Simulation summary

Compound, Symmetry, lab value, Theory, Remark, ΔH_f [eV per atom]
HfVW, P3m1, -, HSE06, doubtful: it includes the strain energy of another functional's geometry, 0.17
Nb2AlSiGe, Imm2, -, r2SCAN, -, -0.33
Ca4Ag3AuAs4, Imm2, -, r2SCAN, -, -0.90
Zn2GeTe4, I-42m, -, r2SCAN, -, -0.33
SiS2, I4/mcm, "SiS2 (Ibam): formation enthalpy -250 kJ/mol, or -0.88 eV/atom (298 K, thermochemical tables)", HSE06, -, 0.33
Ti3InC, Cmmm, -, MACE-MPA-0 (machine-learned potential), -, -0.49
ordered Ga0.25Al0.75, C2/m, -, BLYP, -, 0.05
beta-cristobalite SiO2, I-42d, "SiO2 (α-quartz, P3121): formation enthalpy -217 kcal/mol (298 K)", rSCAN, doubtful: it includes the strain energy of another functional's geometry, -3.07
W2CSe2, R-3m, -, HSE06+D3(BJ), -, -0.17
Mg2Hg5Te7, R3m, -, PBEsol, -, -0.34
PtRu3, Pm-3m, -, mBEEF, -, 0.02
AgCu2Bi, Pmmn, -, HSE06, -, 0.10
CaAu4ZnIn, I-4m2, -, SevenNet-l3i5 (machine-learned potential), -, -0.46
Ga7P5As2, R3m, -, SCAN+rVV10, doubtful: it includes the strain energy of another functional's geometry, -0.42
Zn2LaInSi, I4mm, -, SCAN, doubtful: it includes the strain energy of another functional's geometry, -0.44
NbFe4Pd, F-43m, -, r2SCAN, -, -0.07